Simulation summary

PBE gives BaSi (space group Cmcm) (at 1 GPa) a lattice constant a of 5.015 Å, a lattice constant b of 11.99 Å, a lattice constant c of 4.117 Å, a density of 4.437 g/cm³, a mean distance to the nearest neighbour of 2.940 Å and a shortest distance from Ba to its first shell of neighbours of 3.392 Å. Experimentally, BaSi (Cmcm) has a = 5.028, b = 11.929, c = 4.131 Å (diffraction, on the paper's own axes). Experimentally, BaSi (Cmcm) at ambient pressure has a density of 4.433 g/cm³ (X-ray).
PBE predicts that Ta3CN2 (space group Amm2) has a lattice constant a of 2.935 Å, a lattice constant b of 9.233 Å, a lattice constant c of 5.222 Å, a density of 13.68 g/cm³, a mean distance to the nearest neighbour of 2.103 Å and a shortest distance from Ta to its first shell of neighbours of 2.050 Å.
PBE predicts that RhNiAl2 (space group P4/mmm) (+1.2% uniaxial strain along [001]) has a lattice constant a of 2.946 Å, a lattice constant c of 5.941 Å, a density of 6.942 g/cm³, a mean distance to the nearest neighbour of 2.541 Å, a shortest distance from Rh to its first shell of neighbours of 2.594 Å and a longest distance from Rh to its first shell of neighbours of 2.594 Å.
PBE gives ordered Hf0.25Ti0.75O2 (space group Cmmm) a lattice constant a of 6.622 Å, a lattice constant b of 6.666 Å, a lattice constant c of 6.078 Å, a density of 5.572 g/cm³ and a mean distance to the nearest neighbour of 1.976 Å.
PBEsol predicts that Ni6GeSi5 (space group Pmm2) (-3.6% biaxial strain in the (001) plane) has a lattice constant a of 2.913 Å, a lattice constant b of 3.148 Å, a lattice constant c of 14.49 Å, a density of 7.061 g/cm³, a mean distance to the nearest neighbour of 2.324 Å and a shortest distance from Si to its first shell of neighbours of 2.309 Å.
r2SCAN gives Ga2AlPAs2 (space group P3m1) (+1.5% biaxial strain in the (11-20) plane) a lattice constant a of 3.998 Å, a lattice constant c of 9.846 Å, a density of 4.279 g/cm³, a mean distance to the nearest neighbour of 2.425 Å, a shortest distance from Ga to its first shell of neighbours of 2.398 Å and a longest distance from Ga to its first shell of neighbours of 2.475 Å.
PBE gives M'-YTaO4 (space group P2/c) a lattice constant a of 5.148 Å, a lattice constant b of 5.539 Å, a lattice constant c of 5.335 Å, a density of 7.335 g/cm³, a mean distance to the nearest neighbour of 1.991 Å and a β of the conventional cell of 96.46 °. In experiments on it, a = 5.109, c = 5.296 Å (powder, synchrotron X-ray diffraction, on the paper's own axes). In experiments on YTaO4 (M' monoclinic, P2/c), the density is 7.55 g/cm³ (lightly doped phosphor).
PBEsol gives BaPbTi2O6 (space group Amm2) ([001] axis strained uniaxially by +0.8%) a lattice constant a of 7.829 Å, a lattice constant b of 5.638 Å, a lattice constant c of 5.737 Å, a density of 7.033 g/cm³, a mean distance to the nearest neighbour of 2.026 Å and a shortest distance from Ba to its first shell of neighbours of 2.767 Å.
LDA gives Nb3Mo3Co7 (space group R3m) ([0001] axis strained uniaxially by -1%) a lattice constant a of 4.723 Å, a lattice constant c of 24.96 Å, a density of 10.12 g/cm³, a mean distance to the nearest neighbour of 2.437 Å, a shortest distance from Mo to its first shell of neighbours of 2.397 Å and a longest distance from Mo to its first shell of neighbours of 2.989 Å.
PBEsol predicts that GeSi2N4 (space group Pm) ([001] axis strained uniaxially by +0.8%) has a lattice constant a of 7.751 Å, a lattice constant b of 2.964 Å, a lattice constant c of 7.828 Å, a density of 3.944 g/cm³, a mean distance to the nearest neighbour of 1.756 Å and a shortest distance from Ge to its first shell of neighbours of 1.794 Å.
PBEsol gives RuNi (space group P4/mmm) a lattice constant a of 2.562 Å, a lattice constant c of 3.630 Å, a density of 11.14 g/cm³, a mean distance to the nearest neighbour of 2.562 Å, a shortest distance from Ni to its first shell of neighbours of 2.562 Å and a longest distance from Ni to its first shell of neighbours of 2.564 Å.
PBEsol gives rhombohedral germanium telluride ((0001) plane strained biaxially by -0.8%) a lattice constant a of 4.129 Å, a lattice constant c of 10.54 Å, a density of 6.406 g/cm³, a mean distance to the nearest neighbour of 2.822 Å, a shortest distance from Ge to its first shell of neighbours of 2.822 Å and a longest distance from Ge to its first shell of neighbours of 3.116 Å. When unstrained GeTe (rhombohedral, R3m) is measured, a = 4.17, c = 10.71 Å. When unstrained GeTe (rhombohedral, low-temperature, R3m) is measured, the density is 6.2 g/cm³ (experimental density).
PBEsol gives In3Cu5O4 (space group Pm) (at a pressure of 4 GPa) a lattice constant a of 5.160 Å, a lattice constant b of 6.166 Å, a lattice constant c of 5.565 Å, a density of 7.169 g/cm³ and a mean distance to the nearest neighbour of 1.949 Å.
PBEsol predicts that SiO2 (space group P6222) has a lattice constant a of 5.083 Å, a lattice constant c of 5.563 Å, a density of 2.404 g/cm³ and a mean distance to the nearest neighbour of 1.617 Å. Measurements on SiO2 (P6222) find a = 5.01, c = 5.47 Å (β-quartz, high-temperature phase) and a density of 2.52 g/cm³ (α-quartz (high-temperature form)).
PBE gives TiFeH2 (space group Cmmm) a lattice constant a of 6.161 Å, a lattice constant b of 7.029 Å, a lattice constant c of 2.810 Å, a density of 5.770 g/cm³ and a mean distance to the nearest neighbour of 1.841 Å. Experiment gives TiFeH2 (phase not stated) a density of 5.47 g/cm³.
PBEsol gives Hf2ZrMoN4 (space group P3m1) (at 10 GPa) a lattice constant a of 2.998 Å, a lattice constant c of 11.30 Å, a density of 11.34 g/cm³, a mean distance to the nearest neighbour of 2.214 Å, a shortest distance from Zr to its first shell of neighbours of 2.282 Å and a longest distance from Zr to its first shell of neighbours of 2.294 Å.